| Compound | Symmetry | System | Method | Remark | Calculated band gap [eV] | expt. |
|---|---|---|---|---|---|---|
| SnS2 | I-42d | (110) surface, 8.7 Å film | PBE0@PBE | - | 3.35 | bulk SnS2 (P-3m1): band gap 2.34 eV (indirect absorption edge at 5-300 K) |
| Al4Ti | C2/m | (100) surface, 10.8 Å film | DFT-LDA | - | 0.00 | - |
| ordered Hf0.5Zr0.5Se2 | C2/m | ultrathin sheet, 1 layer | HSEsol | - | 1.00 | - |
| wurtzite AlAs | P63mc | (10-10) surface, 3.5 Å film | PBE+D3(BJ) | - | 2.54 | bulk AlAs (cubic, F-43m): band gap 2.16 eV (indirect) |
| Cd3SSeTe | Imm2 | (100) surface, 8.9 Å film | HSE06@PBE | - | 1.82 | - |
| Na3VO4 | I-42m | (100) surface, 10.0 Å film | DFT-LDA | - | 2.49 | - |
| η-Hf3N2 | R-3m | (11-20) surface, 9.6 Å film | r2SCAN meta-GGA | - | 0.00 | - |
| Cr2C | P-3m1 | (10-10) surface, 9.7 Å film | DFT (PBE) | doubtful | 0.00 | - |
| ordered Al0.75Ga0.25As | P-43m | - | GW (G0W0@PBE) | - | 1.83 | Al0.75Ga0.25As (alloy, F-43m): band gap 2.0 eV (300 K, indirect, Schottky barrier photoresponse) |
| GaNaBr4 | Cmcm | - | PBE0 | - | 5.16 | - |
| MoGeSi | I4mm | - | vdW-DF-C09 | - | 0.00 | - |
| TaFeO4 | P21/c | (001) surface, 5.1 Å film | r2SCAN meta-GGA | not the ground state | 1.28 | - |
| ordered AlP0.5As0.5 | Pmn21 | - | PBE0 | - | 2.81 | - |
| PdPtGeSi | Pmc21 | - | r2SCAN+SOC | - | 0.00 | - |
| TaGe2Sb | R3m | - | PW91 | - | 0.00 | - |
| ordered TiSi0.5Ge0.5 | Cmmm | (010) surface, 4.3 Å film | vdW-DF-C09 | - | 0.00 | - |
| CuScS2 | P3m1 | (11-20) surface, 9.4 Å film | PW91 | - | 1.03 | bulk CuScS2 (P3m1): band gap 2.05 eV (powder, diffuse reflection spectroscopy) |
| HfSi2N4 | I-42d | - | DFT (PBEsol) | doubtful | 3.10 | - |
| Ga2InScN4 | Imma | - | DFT (PBE) | - | 0.91 | - |
| NbSb2 | C2/m | - | WC | - | 0.00 | - |
| SrMg2CO | - | (11-20) film, about 8 Å thick (on the ordered crystal's own axes), with Ba for the outermost Sr | HSE06 hybrid DFT | doubtful: the step to a band edge, which was taken from another method's bands, may not hold here | 0.20 | - |
| ordered Sn0.5Si0.5O2 | I-4 | - | DFT (PBE) | - | 3.22 | - |
| Ge | - | (111) surface, 16.6 Å film, hydrogen-capped | r2SCAN meta-GGA | - | 0.44 | - |
| O3-type NaCrS2 | R-3m | - | HSEsol | - | 2.27 | - |
| NiCoGe2 | Pmc21 | (010) surface, 5.9 Å film | DFT (PBE) | - | 0.00 | - |
| ordered GaTe0.25Se0.75 | Cm | - | PBE0@PBE | - | 2.01 | - |
| sudburyite (PdSb) | P63/mmc | (10-10) surface, 10.6 Å film | DFT (PBE) | - | 0.00 | bulk PdSb (B8_1, P63/mmc): band gap 0 eV (a metal, no gap) |
| SrCaZr2Nb4O16 | C2 | - | HSE06@PBE | - | 5.15 | - |
| Ag2Li | P-3m1 | (0001) surface, 13.7 Å film | DFT (PBE) | - | 0.00 | - |
| antifluorite K2Se | Fm-3m | (111) surface, 17.2 Å film | HSE06@PBE | - | 2.96 | - |
| ordered Ge0.2Si0.8 | C2/m | (100) surface, 11.3 Å film, hydrogen-capped | DFT (PBE) | - | 1.14 | Ge0.2Si0.8 (alloy, amorphous): optical gap 1.62 eV (film, hydrogenated (a-Si1-xGex:H), glow discharge) |
| Si3Ge2C3 | Fmm2 | - | HSE06@PBE | - | 1.11 | - |